Li$_{2}$PbGeCl$_{6}$ (space group R3), neutral germanium antisite on the chlorine site (GeCl) (site 2 of 2), 40-atom supercell by HSE06 → average outward breathing displacement of the defect's nearest neighbours 0.166 Å, largest host-atom relaxation distance 1.210 Å
Ba$_{6}$PdAu$_{2}$Ag (space group R3), neutral gold-site vacancy (VAu) (next to 1 Ag and 6 Ba), 30-atom supercell by vdW-DF-cx → DOS near E$_{F}$ (about ±0.4 eV) 0.590 states/eV per atom
SrCO$_{3}$ (space group Imm2), neutral oxygen-site vacancy (VO) (3-fold site), 30-atom supercell, referenced to the pure elements by LDA (remark: doubtful: it includes the strain energy of another functional's geometry) → ΔE$_{f}$ 5.24 eV
CrIr$_{2}$Pd(11$\bar{2}$0) slab (space group R$\bar{3}$m), slab thickness = 13.4 Å by vdW-DF-C09 → DOS near E$_{F}$ (about ±0.2 eV) 0.992 states/eV per atom
AgAu$_{3}$Sb (space group C2/c) by HSE06 → DOS near E$_{F}$ (about ±0.4 eV) 0.279 states/eV per atom
Nb$_{2}$PtAl$_{3}$ (space group R$\bar{3}$m) by MACE-MPA-0 (machine-learned potential) → atomic volume 15.7 Å3/atom
ScSbO$_{4}$ (space group P2$_{1}$/c) by SCAN+rVV10 → average electron effective mass 0.47 mₑ
V3Rh2 (space group I4/mmm), (110) surface, 8.3 Å film by HSE06 → work function φ 4.65 eV
Mo$_{3}$Rh$_{5}$ (space group Amm2), neutral molybdenum-site vacancy (VMo) (site 3 of 3), 32-atom supercell by r2SCAN → DOS near E$_{F}$ (about ±0.4 eV) 0.812 states/eV per atom
La3Ag3In (space group P-1) by r2SCAN+SOC → DOS near E$_{F}$ (about ±0.4 eV) 0.987 states/eV per atom
IrPd3Al4 (space group R3), Ag substituting for Ir, 1 in 4 by PET-OMAD-S (machine-learned potential) → energy of substitution 1.15 eV
Ag$_{3}$PSe$_{4}$(100) slab (space group Pmn2$_{1}$), slab thickness = 3.9 Å by HSE12 (remark: doubtful: it includes the strain energy of another functional's geometry) → γ$_{surf}$ 0.38 J/m²
Nb$_{3}$MoRu$_{2}$ (space group Cmmm) by r2SCAN → calculated band-gap energy 0.00 eV
Ti$_{3}$Cu$_{4}$Ge$_{2}$ (space group P$\bar{6}$2m) by HISS → DOS near E$_{F}$ (about ±0.2 eV) 0.338 states/eV per atom
CuAsSe$_{2}$(100) slab (space group Pna2$_{1}$), slab thickness = 11.4 Å by r2SCAN (remark: doubtful: the cell's symmetry or starting geometry may have kept it from a lower structure) → conduction band minimum below the vacuum level 4.50 eV
Cu3Ge (space group P63/mmc), (10-11) surface, 12.2 Å film by PBEsol+D3(BJ) → work function φ 4.57 eV; vs experiment: Cu3Ge (ε1 (orthorhombic), Pmmn): work function = 4.47 eV (film, epitaxial on c-plane sapphire, twinned, average over surface, KPFM)
TiRu$_{4}$SiGe$_{2}$ (space group Pmmm) by PBEsol → atomic volume 13.3 Å3/atom
ZrTa$_{3}$C$_{4}$ (space group Pmmm), substitutional hafnium impurity at the zirconium site (HfZr), sublattice concentration 1/4 by mBEEF (remark: doubtful: it includes the strain energy of another functional's geometry) → energy of substitution -0.21 eV
α-Sn (space group Fd-3m), Ti substituting for Sn, 1 in 32 by r2SCAN → energy of substitution 1.65 eV
LaCo$_{2}$Zn$_{5}$(010) slab (space group Immm), slab thickness = 7.2 Å by LDA → work function φ 4.26 eV
TaFe (space group Pm-3m), (110) surface, 6.4 Å film by HSE06 (remark: doubtful) → work function φ 4.45 eV
WCo2Ni (space group I-4m2), (100) surface, 7.1 Å film by r2SCAN → calculated band-gap energy 0.00 eV
Ti6O (space group C2/m), Pb substituting for Ti, 1 in 24 by r2SCAN → DOS near E$_{F}$ (about ±0.4 eV) 0.875 states/eV per atom
HfTiGe (space group P-62m) by PET-OMat-S (machine-learned potential) → c$_{44}$ 91.11 GPa, Poisson's ratio ν$_{H}$ in the Hill approximation 0.272, longitudinal acoustic velocity (polycrystalline average) 5.017 km s⁻¹, transverse acoustic velocity v$_{T}$ in polycrystalline form 2.810 km s⁻¹, Debye temperature from elastic constants 356.2 K
InSnBi (space group F$\bar{4}$3m) by PET-OMat-S (machine-learned potential) → atomic volume 35.0 Å3/atom
SnS (space group I4/m) by r2SCAN+rVV10 → atomic volume 29.2 Å3/atom; vs experiment: SnS (Pnma): volume = 24.19 Å³/atom (diffraction)
Ti$_{6}$Cu$_{5}$Al (space group P4mm), neutral aluminum antisite on the titanium site (AlTi) (site 5 of 6), 48-atom supercell by N12 → DOS near E$_{F}$ (about ±0.4 eV) 0.651 states/eV per atom
Sc$_{3}$In (space group Pm$\bar{3}$m), neutral indium-site vacancy (VIn), 32-atom supercell by WC → DOS near E$_{F}$ (about ±0.4 eV) 1.570 states/eV per atom
Tl2CuAsO4 (space group P21), Si substituting for As, 1 in 4 by r2SCAN → total spin moment m$_{s}$ of the cell 1 μ_B, largest single-site spin moment (m$_{max}$) 0.420 μ_B
Li$_{3}$Tl (space group Fm$\bar{3}$m), neutral lithium-site vacancy (VLi) (next to 4 Li and 4 Tl), 32-atom supercell by PBEsol → DOS near E$_{F}$ (about ±0.4 eV) 0.391 states/eV per atom
Cs$_{2}$TcBr$_{4}$I$_{2}$(100) slab (space group I4/mmm), slab thickness = 3.9 Å by PBEsol (remark: doubtful: the average over energy may be far from the value at the Fermi level itself, and can even change the other way) → DOS near E$_{F}$ (about ±0.2 eV) 1.816 states/eV per atom
Mo$_{8}$CP$_{3}$ (space group P422) by mBEEF → calculated band-gap energy 0.00 eV